Calculated properties

Calculations on stannite-type SnZnAg₂S₄ (+1.5% (001) biaxial strain) with CAM-B3LYP yield a volume of 23.8 Å³ per atom.
With r2SCAN+D3(BJ), we obtain for cubic Ra₂NaO₆Cl (space group Fm3̄m) (remark: without LO-TO splitting) a top optical phonon of 639 cm⁻¹.
With HSE, we obtain for thortveitite-type Sc₂Ge₂O₇ a computed band gap of 6.33 eV.
With GGA-PBEsol, we obtain for orthorhombic Ag₂AcBS₄ (space group I222) (remark: without LO-TO splitting) a top optical phonon of 638 cm⁻¹.
Experiment gives unstrained CdSe (P63mc) a volume of 28.05 Å³/atom (diffraction). With TPSS, we obtain for wurtzite CdSe (-2% (101̄0) biaxial strain) a volume of 29.2 Å³ per atom.
With GGA-PBEsol, we obtain for triclinic AlTlZnSe₃Te (space group P1) a computed band gap of 0.38 eV.
With r2SCAN+SOC, we obtain for rhombohedral intermetallic Mg₄RhPd₂Au (space group R3̄m) a density of states within about 0.2 eV of the Fermi level of 0.401 states/eV per atom.
With PET-OMAD-S (machine-learned potential), we obtain for monoclinic rubidium strontium cadmium sulfide (Rb₂SrCd₂S₄) (space group C2/m) (-1% (001) biaxial strain) a volume of 27.5 Å³ per atom.
With DFT-LDA, we obtain for trigonal In₂GaBAs₄ (space group P3m1) a volume of 22.5 Å³ per atom.
With GGA-PBEsol, we obtain for infinite-layer FeCaO₂ (space group P4/mmm) a density of states within about 0.2 eV of the Fermi level of 0.445 states/eV per atom, a mean Fermi velocity of 3.858 10⁵ m/s, a spin polarisation near the Fermi level of -55.73 % and a largest spin moment on one atom of 2.478 μB.
Measurements on unstrained TiN (Fm-3m) find a plasma energy of 7 eV. Calculations on titanium nitride (TiN) (under biaxial strain of +1.5% in the (001) plane, other dimensions fixed) with GGA-PBEsol yield a density of states within about 0.2 eV of the Fermi level of 0.417 states/eV per atom, a mean Fermi velocity of 7.094 10⁵ m/s, a Drude plasma energy (mean over directions) of 7.713 eV, a Drude plasma energy (in the basal plane) of 7.661 eV, a Drude plasma energy (along c) of 7.816 eV and a resistivity times mean free path, ρλ (mean over directions) of 6.079 10⁻¹⁶ Ω m².
Calculations on BaCoCuP2 (space group I-4m2) with HSE yield an elastic constant C33 of 101.4 GPa, an elastic constant C44 of 38.49 GPa, a Poisson's ratio (Hill average) of 0.279, a longitudinal speed of sound in a polycrystal of 4.674 km/s, a transverse speed of sound in a polycrystal of 2.587 km/s and an elastic Debye temperature of 323.1 K.